DFT results

LDA predicts that RbSbO2 (C2/c) (remark: doubtful: it relaxed to a cell whose proportions differ from the given one's by over 8%) has a volume of 19.4 Å³ per atom. rVV10 predicts that WZrS2Se2 (P3m1) (ε_biax = -0.8% in the (0001) plane) has a volume of 21.8 Å³ per atom. PBEsol gives MgCdS2 (R3m) a volume of 23.7 Å³ per atom. HSE12s predicts that TiMo3N4 (P-3m1) has a volume of 9.6 Å³ per atom. r2SCAN predicts that Hf2TaCN2 (I4/mmm) has a volume of 11.5 Å³ per atom. Measurements on BN (F-43m) find a volume of 5.91 Å³/atom (diffraction). rev-vdW-DF2 predicts that r-BN has a volume of 8.9 Å³ per atom. PET-OMAD-S (machine-learned potential) predicts that YAl3 (R-3m) has a volume of 18.9 Å³ per atom. PBEsol gives ZrAuAl (P6_3/mmc) (-1.5% [11-20] uniaxial strain) a volume of 18.0 Å³ per atom. rVV10 predicts that Ti2ZrS5Se (P3m1) has a volume of 21.3 Å³ per atom. PBEsol gives Cd2Sn2ZnSe5 (R3m) a volume of 29.3 Å³ per atom. r2SCAN+rVV10 predicts that Hf2CoPtGe2 (P3m1) has a volume of 16.4 Å³ per atom. r2SCAN+D3(BJ)-ATM predicts that ordered In0.2Ga0.8Sb (Imm2) has a volume of 29.6 Å³ per atom. PBEsol predicts that Ca3GaAsO3 (P6_3/mmc) has a volume of 19.8 Å³ per atom. HSE06 gives HfPt2Si2 (I4/mmm) a volume of 15.9 Å³ per atom. r2SCAN+D3(BJ)-ATM predicts that RbKAgAs (P21/m) has a volume of 30.6 Å³ per atom. As measured, unstrained InP (F-43m) has a volume of 25.27 Å³/atom (diffraction). MACE-MPA-0 (machine-learned potential) gives wurtzite InP (+1% [1-100] uniaxial strain) a volume of 26.8 Å³ per atom. PET-OMat-S (machine-learned potential) gives Ta4SiCN2 (Pmm2) a volume of 12.6 Å³ per atom. PBEsol+D3(BJ) predicts that AlB2P3 (P3m1) (-0.75% [0001] uniaxial strain) has a volume of 14.1 Å³ per atom. PET-MAD-S 1.6 (machine-learned potential) gives V3Ru (Pm-3n) a volume of 13.4 Å³ per atom. HSE06 predicts that CoCu2In2 (P3m1) (at 8 gigapascals) (remark: doubtful) has a volume of 15.8 Å³ per atom. r2SCAN predicts that Ga5AlP4As2 (P3m1) has a volume of 21.4 Å³ per atom. r2SCAN gives Ag8CuNi (Cmmm) (-3% biaxial strain in the (001) plane) a volume of 15.6 Å³ per atom. r2SCAN gives K2TlPO4 (Imm2) a volume of 17.2 Å³ per atom. PET-OMAD-S (machine-learned potential) gives AuPbAs (P3m1) a volume of 23.9 Å³ per atom. LDA predicts that TaZr2Se6 (P-3m1) has a volume of 22.6 Å³ per atom. PET-OMat-S (machine-learned potential) predicts that MgSnO3 (R32) has a volume of 11.7 Å³ per atom. r2SCAN predicts that PdGa3 (Cmcm) has a volume of 17.2 Å³ per atom. MS1 predicts that Na2ThSb2 (P-3m1) has a volume of 31.5 Å³ per atom. PBEsol gives BaHfS3 (R-3c) a volume of 23.9 Å³ per atom. LDA gives ordered Sn0.5Ge0.5 (P-6m2) (-2% [0001] uniaxial strain) a volume of 27.8 Å³ per atom. PBEsol gives ordered MgS0.5Se0.5 (P-4m2) a volume of 24.3 Å³ per atom. r2SCAN predicts that CuScCl4 (I-4) has a volume of 26.8 Å³ per atom.